InGa2Sb3 (space group C222)
functional: DFT-PBEsol
lowest optical-branch frequency at the BZ center (negative for an imaginary mode): 41.65 cm-1

HfPbCSn (space group P3m1)
functional: revPBE
remark: doubtful: it includes the strain energy of another functional's geometry
formation energy from the elements: 0.68 eV per atom

SiGe (space group P21/m)
functional: CHGNet 0.3.0 (machine-learned potential)
remark: without LO-TO splitting
maximum zone-center phonon frequency (no LO-TO splitting): 435 cm-1
experimental value: Si0.5Ge0.5 (diamond-type random alloy, Fd-3m): highest zone-centre phonon = 490 cm⁻¹ (film, 300 K, Raman scattering)

In2P3 (space group C2/m)
functional: TPSS
density of states within about 0.2 eV of the Fermi energy: 0.217 states/eV per atom

ZrTi2O (space group Cmmm)
functional: DFT-PBE
a-axis length: 4.931 Å
unit-cell parameter b: 8.114 Å
unit-cell parameter c: 6.069 Å
mass density: 5.552 g/cm³
mean nearest-neighbor separation: 2.245 Å
d_min(Ti–first shell): 2.092 Å
experimental value: a = 4.838, b = 8.147, c = 6.107 Å (diffraction, on the paper's own axes)

rutile stannic oxide, uniaxial strain ∥ [001]: -3%
functional: DFT-PBEsol
remark: without LO-TO splitting
maximum zone-center phonon frequency (no LO-TO splitting): 740 cm-1
experimental value: unstrained SnO2 (P42/mnm): highest zone-centre phonon = 781 cm⁻¹ (Raman)

Bi2Se2Te, sheet, +1.6% biaxial strain in its plane
functional: DFT (LDA)
electron affinity χ: 5.20 eV

B3P2As (space group Imm2)
functional: DFT-PBEsol
V/N: 12.2 Å³/atom

ordered MnSe0.5Te0.5 (space group P-6m2), +2.4% (0001) biaxial strain
functional: TPSS
net magnetization: 0.00 μB/atom

CrCS (space group Pmn21)
functional: SCAN
density of states within about 0.2 eV of the Fermi energy: 0.634 states/eV per atom

PTO (space group Pm-3m), at the lattice parameters of PbZrO3
functional: RPBE
remark: doubtful
directionally averaged hole effective mass (harmonic mean): 1.906 m₀

GeBiSb3Te7 (space group P3m1), uniaxial [1-100] strain of -2.4%, laterally clamped
functional: rev-vdW-DF2
mean nearest-neighbor separation: 3.008 Å
d_min(Sb–first shell): 2.994 Å
maximum distance from Sb to its first-shell neighbors: 3.184 Å